Computed values

Task: estimate the hybrid DFT (HSE06) result for Zr3Si4C7 in R3m.
Answer: computed lowest direct band-gap energy E_dir 1.529 eV and orientationally averaged effective hole mass (harmonic average) 1.657 m₀

Task: estimate the MACE-MPA-0 (machine-learned potential) result for TaCo2In in Fm-3m.
Answer: G_VRH 63.04 GPa, E_Hill 170.6 GPa, C11 226.2 GPa, C12 176.7 GPa, C44 115.5 GPa and Poisson's ratio from the Hill-averaged bulk and shear moduli 0.353

Task: estimate the DFT (r2SCAN) result for AgHg2GaS4 in I-42m (+2% biaxial strain in the (001) plane).
Answer: softest optical mode frequency at q = 0 (negative if unstable) 24.46 cm^-1

Q: What does DFT (r2SCAN) give for monoclinic Cd3Zn2Se4Te in #8?
A: The calculated density is 5.525 g cm⁻³, the mean nearest-neighbour (NN) spacing is 2.542 Å, the unit-cell parameter a is 22.05 Å, the length of lattice vector b is 4.258 Å, the lattice parameter c is 6.066 Å and the conventional unit cell angle β is 105.8 degrees.

Q: What does MACE-MPA-0 (machine-learned potential) give for hexagonal Ca3Zn in #187?
A: The volume per atom is 36 Å³/atom.

Task: estimate the PET-MAD-S 1.6 (machine-learned potential) result for orthorhombic Sr4ZnCd in #65.
Answer: volume per atom 39 Å³/atom

Task: estimate the DFT (PBEsol) result for rhombohedral FeSnF6 in #148.
Answer: volume per atom 14 Å³/atom
Experimentally, it has a volume of 14.09 Å³/atom (diffraction).

Q: What does PET-OMat-S (machine-learned potential) give for WC-type NbN in P-6m2 (-1% uniaxial strain along [11-20])?
A: The softest optical mode frequency at q = 0 (negative if unstable) is 520.2 cm^-1.